HfAuAl in P-62m was studied in DFT (PBEsol) (remark: without LO-TO splitting), where its ω_max(Γ) equals 338 cm^-1.
The (010) surface of Pt5Al in Cmmm (17.5 Å film) was studied in DFT (PBEsol), where its surface energy γ equals 2.01 J m⁻².
Within r2SCAN meta-GGA, the point defect Ge_Si in CaMnFeSi2 in I-4m2 (doped with 10% germanium) is found to have a unit cell dimension a of 3.871 Å, a lattice parameter c of 10.62 Å, a mean distance between the dopant and its 5 nearest neighbours of 2.462 Å and a relative variation of the volume per atom of 0.623 %.
beta-nickel(II) pyrophosphate was studied in HSE06 hybrid DFT (remark: not the ground state), where its average volume per atom equals 10.5 A^3/atom. When Ni2P2O7 (P21/c) is measured, the volume is 10.71 Å³/atom (diffraction).
Within HSE06 hybrid DFT, the point defect Cd_Ba× in Ba2CdTeO6 in R-3 (30 atoms per supercell) is found to have a computed largest spacing between adjacent energy levels near the Fermi level of 2.739 eV and a computed highest occupied to lowest unoccupied eigenvalue gap of 2.739 eV. Experimentally, undoped Ba2CdTeO6 (I4/m) has a band gap of 3.3 eV (powder, diffuse reflectance).
Within SevenNet-l3i5 (machine-learned potential), Zn2Ga2N2SO in Pm is found to have a polycrystalline transverse sound velocity of 3.028 km/s and an elastic-constant Debye temperature TD of 420.7 K.
Within HSEsol, Ca2AlGeAs in P21/m is found to have a computed lowest direct band-gap energy E_dir of 0.382 eV.
The point defect v_In× (site 4 of 6) in In6AlP6As in R3m (42-atom supercell, referenced to the pure elements) was studied in r2SCAN meta-GGA, where its defect formation enthalpy ΔHf equals 4.53 eV.
Within PET-OMat-S (machine-learned potential), the (001) facet of Ti2Sn in Pnma (17.1 Å thick layer) is found to have a surface energy γ of 1.68 J m⁻².
Within r2SCAN meta-GGA, YScNb3C4 in Cm is found to have a formation enthalpy of -0.73 eV/atom.
A neutral Na vacancy (9-fold site) in Na4CdAs2 in R-3m (28-atom cell) was studied in r2SCAN meta-GGA, where its average outward movement of the atoms coordinating the defect site equals -0.093 Å and its largest displacement magnitude among host-lattice atoms equals 0.356 Å.
Within r2SCAN meta-GGA, Bi substituting for S (next to 6 Pb) in Pb3Sn2S2Se3 in R3m (1 in 8) (remark: doubtful) is found to have a substitution energy E_sub of 2.23 eV.
WNi2 in P6/mmm was studied in BEEF-vdW, where its bulk modulus B equals 244 GPa.
Within HSE06 hybrid DFT, the point defect In_Ga (site 3 of 3) in La2IrPt3Ga4 in C222 (on 1 of 12 sublattice sites) is found to have a substitution energy E_sub of 1.01 eV.
The point defect Al_Mo× in MoIr5Al4 in P4/mmm (40-atom supercell, referenced to the pure elements) was studied in DFT (PBEsol), where its defect formation enthalpy ΔHf equals -0.04 eV.
NiAs-type AlP in P63/mmc was studied in SevenNet-0 (machine-learned potential), where its formation enthalpy equals -0.43 eV/atom. When AlP (F-43m) is measured, the formation enthalpy is -166.5 kJ/mol (single crystal, 298 K).